Calculated properties

| Crystal | Symmetry | System | Theory | Volume [Å³ per atom] | lab value |
|---|---|---|---|---|---|
| Rb1 S1 Sc1 Se1 | Pm, No. 6 | 1:1 superlattice | PET-OMAD-S (machine-learned potential) | 25 | - |
| C1 Nb2 Si1 | P6₃/mmc, No. 194 | - | DFT-PBEsol | 14 | - |
| Cr2 Nb5 V5 | Pmma, No. 51 | 2:2 superlattice | MACE-MPA-0 (machine-learned potential) | 15 | - |
| S1 Sc2 Zn1 | Cmcm, No. 63 | - | PET-MAD-S 1.6 (machine-learned potential) | 19 | - |
| O1 Zn1 | - | - | r2SCAN+rVV10 | 12 | volume 11.90 Å³/atom (298 K, diffraction) |
| Pt1 Rh1 V10 | Pmma, No. 51 | 2:2 superlattice | PET-OMat-S (machine-learned potential) | 14 | - |
| As1 Ga2 In2 P1 Sb2 | P2, No. 3 | 1:1 superlattice | SevenNet-0 (machine-learned potential) | 29 | - |
| C1 Ga1 V2 | P6₃/mmc, No. 194 | - | DFT-PBEsol | 12 | - |